DFT results

compound	symmetry	system	method	remark	result	experimental value
Cd5Hg2S6Se	Imm2, orthorhombic	+2% uniaxial strain along [100], other dimensions held	PET-OMat-S (machine-learned potential)	-	strain energy 2.615 meV atom⁻¹; longitudinal stress in uniaxial tension (+) or compression (−) 1.531 GPa	-
SnSSe	P-3m1, trigonal	-	optB88-vdW	doubtful: it includes the strain energy of another functional's geometry	E_form -0.33 eV per atom	-
CaNi3ZnAl	P2/m, monoclinic	-1% uniaxial strain along [100]	DFT (PBEsol)	-	lowest zone-center optical phonon frequency (negative if imaginary) 118.0 1/cm	-
BaPdSiGe2	I4mm, tetragonal	+3% biaxial strain in the (100) plane, other dimensions held	DFT (r2SCAN)	-	computed bandgap 0.00 eV	-
CdO	Fm-3m, cubic	+2.4% biaxial strain in the (001) plane	BLYP	-	average volume per atom 14.5 A^3/atom	unstrained CdO (Fm-3m): volume = 12.95 Å³/atom (diffraction)
A15 Nb3Ga	-	-	HISS	-	density of states within about 0.2 eV of the Fermi energy 1.146 states/eV per atom	-
TaCu	P4/nmm, tetragonal	-	DFT (r2SCAN)	without LO-TO splitting	highest phonon wavenumber at q = 0 (without LO–TO splitting) 204 1/cm	-
NbPdGa	P-6m2, hexagonal	-	DFT (PBEsol)	-	E_form -0.46 eV per atom	-
CaAuAs	P-6m2, hexagonal	-	optPBE-vdW	-	second-order elastic constant C13 20.00 GPa; second-order elastic constant C33 80.89 GPa; second-order elastic constant C44 15.04 GPa; Poisson's ratio (Hill) 0.335; polycrystalline longitudinal elastic wave velocity vl 3.499 km s⁻¹; transverse elastic wave velocity in the polycrystal 1.743 km s⁻¹	-
K2ZnO2	I4/mmm, tetragonal	-	hybrid DFT (HSE06)	-	computed minimum direct band gap 3.464 eV	-
V2CSb	P6_3/mmc, hexagonal	-	PET-OMat-S (machine-learned potential)	-	arithmetic mean of the Voigt and Reuss shear moduli 60.44 GPa; VRH Young's modulus 159.5 GPa; second-order elastic constant C11 237.0 GPa; second-order elastic constant C12 114.2 GPa; second-order elastic constant C13 105.0 GPa; second-order elastic constant C33 204.6 GPa	-
MgCdGe2As4	I-4, tetragonal	-1% uniaxial strain along [100]	DFT (PBEsol)	-	lowest zone-center optical phonon frequency (negative if imaginary) 49.24 1/cm	-
SrSiO3	R-3, rhombohedral	-	DFT (LDA)	-	average volume per atom 11.3 A^3/atom	SrSiO3 (C2/c): volume = 14.92 Å³/atom (293 K, diffraction)
Ag3Al	Cmmm, orthorhombic	-	AM05	-	average volume per atom 16.2 A^3/atom	-
SrAg2SiSe4	I-42m, tetragonal	-	r2SCAN+rVV10	-	E_form -0.86 eV per atom	-
GaAl6Sb3As4	C2/m	-	rSCAN	-	computed bandgap 0.00 eV	-